First-principles data

PBE predicts that hexagonal NiSe (P63/mmc, hexagonal) has a density of states within about 0.4 eV of the Fermi level of 0.706 states/eV per atom.
r2SCAN gives NbTaAl6 (Cmmm) a density of states within about 0.4 eV of the Fermi level of 0.156 states/eV per atom.
PBEsol predicts that As2MgSn (R3m, rhombohedral) (remark: doubtful) has a density of states within about 0.4 eV of the Fermi level of 0.125 states/eV per atom.
revTPSS gives CdCoO6Sn2 (R3, rhombohedral) a density of states within about 0.4 eV of the Fermi level of 0.035 states/eV per atom, a spin polarisation near the Fermi level of -74.60 % and a largest spin moment on one atom of 2.616 μB.
r2SCAN gives NbW (Cmmm, orthorhombic) a density of states within about 0.4 eV of the Fermi level of 0.667 states/eV per atom.
PBE+rVV10L predicts that MnP-type GeNi(010) surface (7.0 Å slab) has a density of states within about 0.4 eV of the Fermi level of 0.557 states/eV per atom.
PBEsol predicts that Zn substituting for Pd in Cu3Pd (R-3m, rhombohedral) (11.1% Zn doping, -1% biaxial strain in the (111) plane) has a density of states within about 0.4 eV of the Fermi level of 0.327 states/eV per atom.
LDA gives P substituting for Te in InTe (I4/mmm, tetragonal) (25% P doping, +1% biaxial strain in the (001) plane) a density of states within about 0.4 eV of the Fermi level of 0.354 states/eV per atom.
LDA gives F substituting for O (4-fold site) in NbO3Sr (C2/m, monoclinic) (1 of 18 replaced) a density of states within about 0.4 eV of the Fermi level of 0.257 states/eV per atom.
WC gives Sn substituting for Sb (7-fold site) in Mo3Sb7 (Im-3m) (7.14% Sn) a density of states within about 0.4 eV of the Fermi level of 0.896 states/eV per atom.
PBEsol predicts that a neutral Al vacancy (site 3 of 3) in IrCoCu2Al4 (Cmm2) (32-atom cell) has a density of states within about 0.4 eV of the Fermi level of 0.266 states/eV per atom.
LDA predicts that Al4Li5 (C2/m, monoclinic) has a density of states within about 0.4 eV of the Fermi level of 0.159 states/eV per atom.
vdW-DF-cx predicts that MoN (P63/mmc) has a density of states within about 0.4 eV of the Fermi level of 0.445 states/eV per atom.
PBE+U gives FeO (P42/mmc, tetragonal) (remark: not the ground state) a density of states within about 0.4 eV of the Fermi level of 0.033 states/eV per atom, a spin polarisation near the Fermi level of -21.00 % and a largest spin moment on one atom of 3.758 μB. When FeO (Fm-3m) is measured, the ordered moment is 4.03 μB (for Fe, for the composition Fe₀.₉₉O, at 8 K, by neutron diffraction, on a powder).
LDA gives Bi substituting for Sn (site 1 of 2) in Ge5Pb3Sn2 (R3m, rhombohedral) (25% Bi doping) a density of states within about 0.4 eV of the Fermi level of 0.173 states/eV per atom.
PBE predicts that Ru substituting for Co (site 4 of 6) in Fe6Co6PtNi (P4mm) (8.33% Ru) has a density of states within about 0.4 eV of the Fermi level of 0.925 states/eV per atom, a spin polarisation near the Fermi level of -47.27 %, a net spin moment of the cell of 54.73 μB and a largest spin moment on one atom of 2.807 μB.